Compound	Symmetry	System	Method	Remark	Static dielectric constant	measured
strontium titanium oxide (SrTiO₃)	Amm2	under uniaxial strain of +3% in the [001] direction, other dimensions fixed	DFT (PBE)	-	110.4	unstrained SrTiO3 (Pm-3m): static permittivity = 290 (dielectric spectroscopy up to GHz)
lutetium scandium oxide (LuScO₃)	P3m1	-	DFT (PBEsol)	-	21.5	-
zinc-blende CdS	F-43m	-	DFT (PBE)	doubtful	10.3	CdS (P63mc): static permittivity = 8.9 (300 K)
magnesium monoxide (MgO)	-	uniaxial strain ε = -1.5% along [110]	DFT (PBE)	-	10.4	unstrained MgO (periclase, Fm-3m): static permittivity = 9.65 (at 1 MHz)
tetragonal lead titanium oxide	P4mm	under uniaxial strain of +2.4% in the [100] direction, other dimensions fixed	DFT (PBE)	-	34.7	unstrained PbTiO3 (perovskite, P4mm): static permittivity = 200 (approximate value)
caesium hexafluorosilicate (Cs₂SiF₆)	Fm3̄m	uniaxial strain ε = +2% along [111]	r²SCAN+D3(BJ)	-	4.7	-
barium zinc fluoride (BaZnF₄)	Cmc2₁	under uniaxial strain of +1% in the [100] direction, other dimensions fixed	DFT (r2SCAN)	-	12.8	-
AlYScN₃	P3m1	-	DFT (PBE)	-	44.5	-
Zn₂MgO₃	Imm2	uniaxial strain ε = -2.4% along [001]	DFT (PBEsol)	-	8.1	-
lithium fluoride (LiF)	-	under uniaxial strain of +1% in the [001] direction, other dimensions fixed	DFT (PBE)	-	10.8	unstrained LiF (Fm-3m): static permittivity = 9.036 (single crystal, 293 K, at about 10 MHz, constant stress)
zinc blende gallium mononitride	F4̄3m	under uniaxial strain of +2.25% in the [111] direction, other dimensions fixed	DFT (PBE)	-	11.5	unstrained GaN (zincblende, F-43m): static permittivity = 9.4 (300 K)
zinc blende boron monophosphide	F4̄3m	-	DFT (PBE)	-	9.2	static permittivity = 11 (cubic, 298 K)
GaScO3	R32	-	DFT (PBEsol)	-	18.6	-
cubic perovskite barium zirconium oxide	-	+2% (111) biaxial strain, out-of-plane dimension fixed	DFT (PBE)	-	166.7	unstrained BaZrO3 (perovskite, Pm-3m): static permittivity = 43 (298 K)
gamma-Si3N4	Fd-3m	-	DFT (PBE)	-	12.8	Si3N4 (amorphous): static permittivity = 7.5 (298 K)
ordered Cd₀.₅Zn₀.₅S	P3m1	+1% (0001) biaxial strain, out-of-plane dimension fixed	DFT (PBEsol)	doubtful	9.8	-
anhydrous magnesium chloride (MgCl₂)	P4₂/mnm	-	DFT (r2SCAN)	-	7.6	-
ordered CuGa₀.₅Al₀.₅O₂	P2/m	same cell size and shape as Cu₂InAlO₄	DFT (PBE)	doubtful	12.4	-
GaYN₂	P4̄m2	-	DFT (PBE)	-	14.0	-
beta-lithium orthophosphate	-	ε_biax = -1.5% in the (100) plane	DFT (PBE)	-	5.6	-
wurtzite boron nitride	-	ε_biax = +3% in the (0001) plane	DFT (PBE)	-	7.1	unstrained BN (phase not stated): static permittivity = 4.2 (ceramic, at 60 Hz)
Zn₂CdTe₃	P3m1	-	DFT (r2SCAN)	-	10.8	-
LuBi2O4Cl	P4/mmm	-	DFT (PBE)	-	26.6	-
Ba2ZrTiO6	P4mm	started as P4mm	DFT (PBE)	-	73.6	-